Computed values

Calculations on TiMoS₂Te₂ (space group P3m1) (+1.5% shear strain between [11-20] and [0001]) with r²SCAN+D3(BJ) (remark: without LO-TO splitting) yield an ω_max(Γ) of 402 cm-1.
Calculations on CaLaZnIn (space group F-43m) with WC yield an average DOS within approximately ±0.2 eV of the Fermi level of 0.529 states/eV per atom and an average band velocity magnitude at E_F of 4.194 10⁵ m/s.
With LDA, we obtain for TlK2InCl4 (space group P2/m) an average electron effective mass of 0.43 m₀.
With MACE-MPA-0 (machine-learned potential), we obtain for Ti₂Ge₂O₇ (space group C2/m) (on the lattice of Ti2Si2O7) a wavenumber of the lowest-lying optical phonon at the Brillouin zone centre (negative if imaginary) of -139.9 cm-1.
Calculations on K₂SrIn (space group P4/mmm) with HISS+SOC (remark: doubtful) yield an average band velocity magnitude at E_F of 3.176 10⁵ m/s.
With PET-OMAD-S (machine-learned potential), we obtain for AgCuGa₂Se₄ (space group I4̄2m) a modulus of rigidity (Hill average) of 22.23 GPa, a Hill-averaged Young's modulus of 59.56 GPa, an elastic stiffness constant C11 of 78.64 GPa, an elastic stiffness constant C12 of 53.13 GPa, an elastic stiffness constant C13 of 52.39 GPa and an elastic stiffness constant C33 of 83.70 GPa.
Calculations on wurtz-stannite AgCd₂GaS₄ with r²SCAN yield a volume per atom of 23 Å3/atom. In the lab, it shows a volume of 23.30 Å³/atom (293 K, diffraction).
With LDA, we obtain for KNa3Pt2H4 (space group P-4m2) an average electron effective mass of 0.32 m₀.
With HSE06, we obtain for V₂CuS₄ (space group Imm2) a volume per atom of 18 Å3/atom.
Calculations on B₅N₄P (space group I4̄) (+0.8% uniaxial strain along [001]) with HSE06 yield a theoretical lowest direct bandgap of 4.878 eV.
With rVV10, we obtain for rock-salt CdS (space group Fm-3m) (-1% biaxial strain in the (110) plane) a volume per atom of 21 Å3/atom. Experiment gives unstrained CdS (F-43m) a volume of 24.81 Å³/atom (diffraction).
With PBEsol, we obtain for MgCd₂S₃ (space group P3m1) (-3% biaxial strain in the (0001) plane) an elastic strain energy of 12.82 meV atom⁻¹ and an average in-plane normal stress (+ tensile, − compressive) of -2.894 GPa.